* inverse perovskite Sr₃PbO: AM05 average volume per atom 27.0 A^3/atom; vs observed: volume = 27.32 Å³/atom (diffraction)
* rhombohedral Mg₂RuGa₃ (R-3m, no. 166), (0001) biaxial strain, ε = -2%: r2SCAN+D3(BJ)+SOC average volume per atom 15.6 A^3/atom
* rhombohedral SrRuHgH₆ (R3m, no. 160): PET-OMat-S+D3(BJ) (machine-learned potential) average volume per atom 11.0 A^3/atom
* cubic KNa₇Se₄ (P-43m, no. 215): PBEsol average volume per atom 27.3 A^3/atom
* monoclinic Mg₂Ge₂AsP₃ (C2, no. 5): PBEsol average volume per atom 22.6 A^3/atom
* rhombohedral Hf₃ON (R3m, no. 160): r2SCAN average volume per atom 13.9 A^3/atom
* Ga3NSb2 (I-4m2): HSE06 average volume per atom 21.9 A^3/atom
* orthorhombic Ru₂Cu₂Co (Immm, no. 71): HSE06 (remark: doubtful: it relaxed to a cell whose proportions differ from the given one's by over 8%) average volume per atom 13.1 A^3/atom